Computed values

Calculations on hcp hafnium with PBEsol yield a volume of 21.6 Å³ per atom. In the lab, it shows a volume of 22.35 Å³/atom (diffraction).

With PBE, we obtain for ZrTiVN3 in P-3m1 (P-3m1 order with 33% unlike pairs) a volume of 10.1 Å³ per atom.

With PBE0@PBE, we obtain for MgPbO$_{2}$ in P4mm (at 3 GPa) a theoretical band gap of 2.78 eV.

Calculations on Ag2Bi in R-3m with PBE (remark: doubtful: it includes the strain energy of another functional's geometry) yield a formation energy of 0.17 eV per atom.